Computed values

Q: What does r2SCAN+rVV10 give for P3Se4 (R-3m)?
A: The ΔHf is 0.2 eV atom⁻¹.

Task: estimate the DD-r2SCANH result for orthorhombic Rb2PdF3Cl (#38) (lattice parameters set to K2PdF3Cl values).
Answer: theoretical bandgap 5.6 eV

Q: What does PBEsol give for monoclinic RhNiCu5 (#8)?
A: The ΔHf is 0.0 eV atom⁻¹.

Q: What does MACE-MPA-0 (machine-learned potential) give for tetragonal TaNi6As (#123) (remark: without LO-TO splitting)?
A: The highest phonon wavenumber at q = 0 (without LO–TO splitting) is 234 cm⁻¹.

Q: What does optB88-vdW give for Ta4IrZn3 (Pmmm) (on the lattice of Hf4IrZn3)?
A: The DOS within ~0.2 eV of EF is 1.013 states/eV per atom.

Experiment gives unstrained TaCo2Al (L2_1, Fm-3m) a saturation moment per atom of 0.375 μB.
Task: estimate the vdW-DF-cx result for TaCo2Al (Fm-3m) (+2% biaxial strain in the (110) plane, other dimensions held).
Answer: magnetic moment per atom 0.4 Bohr magnetons per atom

Task: estimate the SCAN result for hexagonal Mg2Lu2O5 (#194).
Answer: strong optical absorption onset E_onset at 10 μm⁻¹ 4.949 eV, R at 589 nm 10.00 %, real refractive index (589 nm) 1.925, extinction coefficient k at 589 nm 0.000, real refractive index (193 nm) 2.184 and extinction coefficient k at 193 nm 0.587

Task: estimate the HISS result for orthorhombic Pd5Ag2Cu2Sn3 (#44) (+2.4% strain along [001], no Poisson relaxation).
Answer: theoretical bandgap 0.0 eV

Q: What does rVV10 give for TaWNb2S8 (P3m1)?
A: The second-order elastic constant C33 is 58.66 GPa, the second-order elastic constant C44 is 6.93 GPa and the Voigt-Reuss-Hill Poisson ratio ν_VRH is 0.298.

Q: What does r²SCAN give for tetragonal Zr3MnPd4 (#123) (lattice parameters set to Ti3MnPd4 values)?
A: The DOS within ~0.2 eV of EF is 0.517 states/eV per atom.

Task: estimate the MACE-MPA-0 (machine-learned potential) result for rhombohedral MnIr2Al4 (#166).
Answer: compression modulus 158 GPa

Q: What does LDA give for monoclinic RuO4 (ruthenium tetraoxide) (#15) (-0.75% [100] uniaxial strain)?
A: The theoretical bandgap is 2.3 eV.

Task: estimate the evGW@r2SCAN result for BiAsSe3 (P21/m).
Answer: theoretical direct band gap 1.152 eV

Task: estimate the HSE12s result for Zr10MnW (P-1).
Answer: theoretical bandgap 0.0 eV

Task: estimate the r²SCAN result for cubic Mo3Sn (#223) (lattice parameters set to Cr3Sn values).
Answer: mean nearest-neighbour distance 2.446 angstrom and average nearest-neighbor distance at the 14-coordinate Mo site 2.762 angstrom

Task: estimate the PET-OMAD-S (machine-learned potential) result for tetragonal Nb2Ru (#139) (remark: without LO-TO splitting).
Answer: highest phonon wavenumber at q = 0 (without LO–TO splitting) 242 cm⁻¹

Task: estimate the MACE-MPA-0 (machine-learned potential) result for cubic Ti6Ga2C (#225).
Answer: V/N 15 Å³/atom

Task: estimate the rev-vdW-DF2 result for monoclinic CdHgS2 (#11).
Answer: ΔHf -0.4 eV atom⁻¹

Q: What does r²SCAN give for Mo4Pd5Pt3 (C2)?
A: The V/N is 15 Å³/atom.

Task: estimate the WC result for orthorhombic La3Pd4Cu4 (#71).
Answer: DOS within ~0.4 eV of EF 0.456 states/eV per atom

Q: What does revTPSS give for InSc3N4 (Imm2) (on the lattice of GaSc3N4)?
A: The electron effective mass m* is 0.55 m_e.

Task: estimate the rVV10 result for trigonal Hf4ZrSe8Te2 (#156) (pressure: 8 GPa).
Answer: DOS within ~0.4 eV of EF 0.219 states/eV per atom

Task: estimate the HSE06 result for MgGeP2 (I-42d) (at 3 GPa).
Answer: relative volume variation -3.756 %

Task: estimate the PBEsol result for monoclinic TaSi6CGe6 (#8).
Answer: V/N 20 Å³/atom

Task: estimate the LDA result for orthorhombic Pt2FeCo (#44).
Answer: magnetic moment per atom 1.3 Bohr magnetons per atom

Q: What does PBEsol give for tetragonal Hf4MnPd3 (#123) (lattice parameters set to Ti4MnPd3 values)?
A: The DOS within ~0.2 eV of EF is 0.703 states/eV per atom, the Young's modulus E in the Hill approximation is 194.7 GPa, the second-order elastic constant C11 is 387.7 GPa, the second-order elastic constant C12 is 205.3 GPa, the second-order elastic constant C13 is 294.1 GPa and the second-order elastic constant C33 is 377.8 GPa.

Task: estimate the PBEsol result for TiMn2P2 (I4/mmm).
Answer: density 5.937 g/cc, mean nearest-neighbour distance 2.306 angstrom, a 3.739 angstrom, unit-cell edge length c 8.789 angstrom and average nearest-neighbor distance at the 16-coordinate Ti site 2.875 angstrom

Task: estimate the PBEsol result for tetragonal Nb2Co2In (#127).
Answer: V/N 15 Å³/atom

Q: What does MACE-MPA-0 (machine-learned potential) give for cubic Pb2RuBiO6 (#225)?
A: The minimum optical phonon frequency ω_min at the Γ point (imaginary modes negative) is -215.8 cm⁻¹.

When PdSe2 (Pbca) at ambient pressure is measured, the volume is 21.20 Å³/atom (diffraction).
Q: What does r²SCAN give for cubic palladium diselenide (pressure: 2 GPa)?
A: The V/N is 20 Å³/atom.

Measurements on unstrained K4CdCl6 (R-3c) find a volume of 28.19 Å³/atom (diffraction).
Q: What does MACE-MPA-0 (machine-learned potential) give for rhombohedral K4CdCl6 (tetrapotassium cadmium hexachloride) (#167) ((0001) plane strained biaxially by +1.5%)?
A: The V/N is 31 Å³/atom.

When Cu3P (P63cm) is measured, the volume is 12.61 Å³/atom (diffraction).
Task: estimate the HSE06 result for cubic Cu3P (tricopper phosphide) (#221).
Answer: V/N 21 Å³/atom